TiNbZn (Imm2), cell parameters taken from TiNbAl | r²SCAN | λep 0.390 | mean free path le of conduction electrons at 300 K 4.634 nm
B3N2P (I-4m2), under uniaxial strain of -0.8% in the [110] direction | HSE06 | theoretical Eg^dir 2.602 eV
ordered BaSn0.5Ge0.5 (Amm2), (001) in-plane biaxial strain of +0.75% | MACE-MPA-0 (machine-learned potential) (remark: without LO-TO splitting) | maximum zone-center phonon frequency (no LO-TO splitting) 141 cm^-1
ε-InSe (P-6m2), -3% uniaxial strain along [0001], other dimensions held | HSE06+D3 | ⟨dNN⟩ 2.636 Å | distance from selenium to the closest atom in its first coordination shell 2.635 Å | longest Se bond length in the first coordination shell 2.636 Å
ordered Cd0.25Hg0.75Se (P-43m) | r²SCAN | crystal density 7.247 g cm⁻³ | ⟨dNN⟩ 2.669 Å | length of lattice vector a 6.180 Å | mean separation ⟨d⟩ between cadmium and its 4 closest neighbors 2.661 Å | mean separation ⟨d⟩ between mercury and its 4 closest neighbors 2.681 Å
corundum-type V2O3 (R-3c), under uniaxial strain of +2.4% in the [0001] direction | SevenNet-0 (machine-learned potential) | lowest zone-center optical phonon frequency (negative if imaginary) 93.07 cm^-1
InAu2AsS4 (P1) | PBEsol | ΔEf -0.15 eV atom⁻¹
CuAu-ordered Ga0.5Al0.5N | PET-OMat-S (machine-learned potential) | ΔEf -0.98 eV atom⁻¹
MgCd2O3 (P-3m1), (0001) in-plane biaxial strain of +1.5% | PBEsol | theoretical Eg^dir 0.592 eV
ordered Sn0.5Ge0.5S2 (I-4), (100) biaxial strain, ε∥ = +4.5%, ε⊥ = 0 | PBEsol | E(ε) − E(0) 14.40 meV/atom | average in-plane stress (σxx + σyy)/2 (tensile > 0) 1.816 GPa
In4GaAsP4 (Imm2) | PET-OMat-S (machine-learned potential) | bulk modulus K 59 GPa
Ta2WNb (F-43m) | PBEsol | D(E) averaged from about 0.2 eV below to about 0.2 eV above EF 1.021 states/eV per atom | mean Fermi speed 6.335 10⁵ m/s | shear modulus (VRH average) 71.64 GPa | isotropic Young's modulus in the Voigt–Reuss–Hill (VRH) scheme 194.7 GPa | C11 335.8 GPa | C12 177.4 GPa
ordered PtSi0.25Ge0.75 (R3m), cell parameters taken from Sn4SiGe3 | PBEsol (remark: doubtful: a control may not isolate what it is meant to, or may not be quite as described) | D(E) averaged from about 0.2 eV below to about 0.2 eV above EF 0.302 states/eV per atom
Cs2ZrCl6 (P-3m1), under uniaxial strain of +1% in the [1-100] direction | HSE12+SOC | theoretical Eg^dir 5.510 eV | E(ε) − E(0) 0.188 meV/atom | uniaxial stress σ (positive in tension) 0.184 GPa [measured: Cs2ZrCl6 (Fm-3m): optical gap = 4.77 eV (nanostructure, UV-visible absorption onset)]
Mg2Ga2Se5 (P-3m1), cell parameters taken from Mg2Al2Se5 | r2SCAN+D4 | theoretical energy gap 0.99 eV
Ti2CuAg3 (P-6m2) | HSE03 | volume per atom 16.2 Å3/atom
LaAuAl (Imm2), cell parameters taken from LaZnAl | LAK | D(E) averaged from about 0.4 eV below to about 0.4 eV above EF 0.540 states/eV per atom
MgZnO2 (P-3m1) | PET-OMat-S+D3(BJ) (machine-learned potential) | volume per atom 9.7 Å3/atom
Li3BrICl (Cc), (100) in-plane biaxial strain of -1.5% | r²SCAN | theoretical energy gap 5.04 eV
Hf2Mo (I4/mmm) | OFR2 (remark: doubtful: it includes the strain energy of another functional's geometry) | ΔEf 0.00 eV atom⁻¹
Rb2ZrBr6 (I4/m) | B1WC | theoretical energy gap 3.91 eV
low-pressure Mg3BN3, (11-20) in-plane biaxial strain of +1% | RS-DDH | theoretical Eg^dir 3.237 eV
CuIn2 (I4/mcm), cell parameters taken from AuIn2 | r²SCAN | theoretical energy gap 0.00 eV
IrNiCuAl3 (P4mm) | AM05 | D(E) averaged from about 0.4 eV below to about 0.4 eV above EF 0.265 states/eV per atom